Calculated properties

According to PET-OMAD-S (machine-learned potential), YRhAl4Ge2 (R-3m) (remark: without LO-TO splitting) has a highest phonon wavenumber at q = 0 (without LO–TO splitting) of 306 cm⁻¹.

At the DFT-PBEsol level, the (11-20) surface of In3Al2P3Sb2 (R3m) (4.2 Å film) shows an E<sub>vac</sub> − E<sub>CBM</sub> of 3.78 eV.

At the r2SCAN+SOC level, trigonal ordered Hg<sub>0.25</sub>Zn<sub>0.75</sub>Se (11-20) (P3m1, No. 156) (10.1 Å thick) (remark: doubtful: it includes the strain energy of another functional's geometry) shows a surface energy γ of 0.26 J/m2.

According to DFT-PBEsol, a slab model of the (100) surface of TiRhSi (roughly 12 angstroms thick) has an a-axis lattice constant of 3.796 Å, a b of 7.191 Å, a nearest-neighbor distance averaged over all atoms of 2.433 Å and a geometric thickness (center to center of the outermost atoms) of 11.29 Å.

According to DFT-HSE06, orthorhombic Nb<sub>24</sub>Te<sub>7</sub>Br (Cmmm, No. 65) (widely separated impurity pair) (remark: doubtful: it includes the strain energy of another functional's geometry) has a pair interaction energy (negative = attractive) of 0.093 eV.

At the DFT-r2SCAN level, neutral V<sub>N</sub> (site 4 of 5) in trigonal In<sub>5</sub>GaN<sub>5</sub>Sb (P3m1, No. 156) (36-atom cell, chemical potentials of the pure elements) shows a formation enthalpy of 1.92 eV.

According to DFT-r2SCAN, hexagonal MoNiCu (11-20) (P-6m2, No. 187) (8.2 Å thick) has a DOS within ~0.2 eV of E<sub>F</sub> of 1.054 states/eV per atom.

At the DFT-r2SCAN level, cubic Ti<sub>2</sub>Rh<sub>6</sub>B (111) (Fm-3m, No. 225) (4.5 Å thick) shows a nearest-neighbor distance averaged over all atoms of 2.141 Å, a separation of the film's two opposite outermost atomic planes of 2.265 Å and a shortest interatomic contact of 2.030 Å.

At the DFT (LDA) level, cubic PdNiIn<sub>2</sub> (110) (Fm-3m, No. 225) (6.8 Å thick) (remark: doubtful: it includes the strain energy of another functional's geometry) shows a surface energy γ of 1.28 J/m2.

According to r2SCAN+rVV10, C<sub>S</sub> (site 3 of 3) in monoclinic Ta<sub>2</sub>PdS<sub>6</sub> (C2/m, No. 12) (1-in-18 replacement) (remark: doubtful: it includes the strain energy of another functional's geometry) has an energy of substitution of 4.14 eV.

At the DFT-r2SCAN level, orthorhombic ScGe<sub>3</sub> (001) (Cmcm, No. 63) (7.6 Å thick) shows an E<sub>vac</sub> − E<sub>F</sub> of 4.38 eV.

According to DFT-r2SCAN, Sn<sub>Cu</sub> in tetragonal CaCuO<sub>2</sub> (P4/mmm, No. 123) (25% Sn-doped) has an a-axis lattice constant of 3.931 Å, a length of lattice vector c of 3.212 Å, a mean distance between the dopant and its 4 nearest neighbours of 2.086 Å and a change in average atomic volume of 6.773 %.

According to GAM, the (100) surface of Mn3Ga2Al (Cmmm) (7.6 Å film) has a net magnetization of 1.75 μB per atom.

At the DFT-r2SCAN level, tetragonal EuHBr (100) (P4/nmm, No. 129) (10.1 Å thick) shows a maximum local spin moment of 6.598 Bohr magnetons.

According to DFT-r2SCAN, orthorhombic NiTeO<sub>4</sub> (Imma, No. 74) (remark: not the ground state) has a maximum local spin moment of 1.661 Bohr magnetons.

According to HSE12s, the (101) surface of Sr2Ag (I4/mcm) (13.2 Å film) has a calculated band gap E<sub>g</sub> of 0.00 eV.

According to DFT (LDA), D019 Fe<sub>3</sub>Ge has a DOS within ~0.4 eV of E<sub>F</sub> of 1.016 states/eV per atom, a spin polarization ratio near the Fermi energy of -27.58 % and a maximum local spin moment of 2.055 Bohr magnetons. Measurements on Fe3Ge (P63/mmc) find an ordered moment of 2 μB (hexagonal kagome, Mn3Sn type, for Fe).

According to AM05, orthorhombic Ag<sub>6</sub>NiRh<sub>2</sub>Au<sub>3</sub> (Cmmm, No. 65) has a DOS within ~0.4 eV of E<sub>F</sub> of 0.905 states/eV per atom, a spin polarization ratio near the Fermi energy of -24.37 % and a maximum local spin moment of 0.484 Bohr magnetons.

At the DFT-r2SCAN level, Fe<sub>Sn</sub> in cubic SnS<sub>2</sub> (Fd-3m, No. 227) (6.25% Fe-doped) shows a net spin magnetic moment per cell of 2 Bohr magnetons and a maximum local spin moment of 2.123 Bohr magnetons.

At the DFT-PBEsol level, orthorhombic Au<sub>4</sub>Al (Cmmm, No. 65) shows a DOS within ~0.2 eV of E<sub>F</sub> of 0.292 states/eV per atom.

At the DFT-r2SCAN level, tetragonal YScN<sub>2</sub> (001) (I4<sub>1</sub>/amd, No. 141) (11.6 Å thick) shows a valence band maximum below the vacuum level of 3.36 eV.

At the DFT-HSE06 level, monoclinic ZrVSe<sub>4</sub> (100) (P2<sub>1</sub>, No. 4) (11.1 Å thick) (remark: doubtful: it includes the strain energy of another functional's geometry) shows a surface energy γ of 0.03 J/m2.

At the HSEsol level, O<sub>N</sub> (site 2 of 4) in trigonal NbW<sub>4</sub>CN<sub>4</sub> (P3m1, No. 156) (1-in-16 replacement) shows a DOS within ~0.4 eV of E<sub>F</sub> of 0.231 states/eV per atom.

According to r2SCAN+D3(BJ), neutral Hf<sub>Zr</sub> in monoclinic Hf<sub>2</sub>Zr<sub>2</sub>VS<sub>10</sub> (C2/m, No. 12) (30-atom supercell) (remark: doubtful: the cells may differ in a second way, such as a distortion that only some of them made, so their differences needn't come from the stated change) has a DOS within ~0.4 eV of E<sub>F</sub> of 0.154 states/eV per atom.